DFT results

barium tetragermanate-type BaSi4O9 [P321, no. 150] by r²SCAN, at 300 K with vibrations → equilibrium volume at 300 K (r2SCAN + phonons) 11.85 Å³ per atom
Mg2ZnTe3 [Cc] by r²SCAN, at 300 K with vibrations → equilibrium volume at 300 K (r2SCAN + phonons) 32.25 Å³ per atom
Al2InAs3 [Cc, no. 9] by r²SCAN+rVV10, at 300 K with vibrations → equilibrium volume at 300 K (r2SCAN + phonons) 24.47 Å³ per atom
ordered Mg0.8Zn0.2Se [R3m, no. 160] by r²SCAN, at 300 K with vibrations → equilibrium volume at 300 K (r2SCAN + phonons) 25.75 Å³ per atom
wurtzite-derived Zn2PN3 by r²SCAN+rVV10, at 300 K with vibrations → equilibrium volume at 300 K (r2SCAN + phonons) 10.47 Å³ per atom
CoFe [Fd-3m, no. 227] by r²SCAN, at 300 K with vibrations → equilibrium volume at 300 K (r2SCAN + phonons) 11.46 Å³ per atom [expt.: CoFe (Pm-3m): volume 11.66 Å³/atom (diffraction)]
Nb3Te2 [I4/mmm] by r²SCAN+rVV10, at 300 K with vibrations → equilibrium volume at 300 K (r2SCAN + phonons) 22.76 Å³ per atom
ScPdZn [Cmcm] by r²SCAN, at 300 K with vibrations → equilibrium volume at 300 K (r2SCAN + phonons) 17.25 Å³ per atom
ZnCu2Ni [P4/mmm, no. 123] by r²SCAN, at 300 K with vibrations → equilibrium volume at 300 K (r2SCAN + phonons) 11.67 Å³ per atom [expt.: volume 12.01 Å³/atom (diffraction)]
SnDy5Se4 [I4/m, no. 87] by r²SCAN+rVV10, at 300 K with vibrations → equilibrium volume at 300 K (r2SCAN + phonons) 24.85 Å³ per atom
Fe7Co [Im-3m] by r²SCAN, at 300 K with vibrations → equilibrium volume at 300 K (r2SCAN + phonons) 11.68 Å³ per atom
Al4ZrC4 [P-3m1, no. 164] by r²SCAN, at 300 K with vibrations → equilibrium volume at 300 K (r2SCAN + phonons) 11.94 Å³ per atom
L12 Pd3La [Pm-3m, no. 221] by r²SCAN, at 300 K with vibrations → equilibrium volume at 300 K (r2SCAN + phonons) 18.80 Å³ per atom [expt.: volume 18.89 Å³/atom (diffraction)]
Gd2CCl [P63/mmc, no. 194] by r²SCAN, at 300 K with vibrations → equilibrium volume at 300 K (r2SCAN + phonons) 20.56 Å³ per atom
Ni4Mn [I4/m, no. 87] by r²SCAN, at 300 K with vibrations → equilibrium volume at 300 K (r2SCAN + phonons) 11.25 Å³ per atom
V2La3N6 [I4/mmm, no. 139] by r²SCAN, at 300 K with vibrations → equilibrium volume at 300 K (r2SCAN + phonons) 13.98 Å³ per atom [expt.: volume 14.01 Å³/atom (diffraction)]
W2TiSi6 [I4/mmm, no. 139] by r²SCAN, at 300 K with vibrations → equilibrium volume at 300 K (r2SCAN + phonons) 13.70 Å³ per atom
Sc4GeTe4 [C2/m, no. 12] by r²SCAN+rVV10, at 300 K with vibrations → equilibrium volume at 300 K (r2SCAN + phonons) 26.86 Å³ per atom
Sc3PbB [Pm-3m] by r²SCAN, at 300 K with vibrations → equilibrium volume at 300 K (r2SCAN + phonons) 20.61 Å³ per atom [expt.: volume 19.75 Å³/atom (diffraction)]
Sc2Pt2O7 [Fd-3m, no. 227] by r²SCAN, at 300 K with vibrations → equilibrium volume at 300 K (r2SCAN + phonons) 11.01 Å³ per atom
CaFe2O4-type La2BaO4 by r²SCAN, at 300 K with vibrations → equilibrium volume at 300 K (r2SCAN + phonons) 18.17 Å³ per atom
SmCuIn2 [Cmcm] by r²SCAN, at 300 K with vibrations → equilibrium volume at 300 K (r2SCAN + phonons) 22.29 Å³ per atom
GeSiO4 [I-4] by r²SCAN, at 300 K with vibrations → equilibrium volume at 300 K (r2SCAN + phonons) 15.44 Å³ per atom
SnSc2C MAX phase by r²SCAN, at 300 K with vibrations → equilibrium volume at 300 K (r2SCAN + phonons) 18.45 Å³ per atom